Calculated properties

HISS run on AgNCO in P21/m, +2% biaxial strain in the (001) plane, other dimensions held finished: calculated band gap Eg = 5.13 eV
r2SCAN run on PbBaF4 in P4/mmm finished: formation energy per atom = -3.37 eV/atom
vdW-DF2 run on LuSbO4 in I41/a (remark: doubtful) finished: directional harmonic mean hole mass ⟨1/mh*⟩⁻¹ = 4.769 m_0
HSE06 run on KIrS2 in R3m finished: calculated direct gap Eg,dir = 2.423 eV
r2SCAN run on Ru3Mn3NbTa2Ti3 in Cmm2 finished: density of states within about 0.4 eV of the Fermi energy = 0.267 states/eV per atom
r2SCAN run on barium calcium tungstate in Fm-3m finished: a = 8.405 Å, crystal density = 6.651 g/cm^3, mean NN distance = 2.170 Å; vs measured: a = 8.388 Å
r²SCAN+D3(BJ) run on BiAs3S6 in P21/m finished: As–neighbour distance averaged over the 3 closest atoms = 2.402 Å
HSE06 run on CoPtHf4 in P4/mmm finished: minimum optical phonon frequency ω_min at the Γ point (imaginary modes negative) = 61.47 cm^-1